Simulation summary

| Compound | Symmetry | Functional | Volume [Å³/atom] | observed |
|---|---|---|---|---|
| trigonal Zn3P2 | P-3m1 | PBEsol | 16.2 | Zn3P2 (P42/nmc): volume = 18.59 Å³/atom (diffraction) |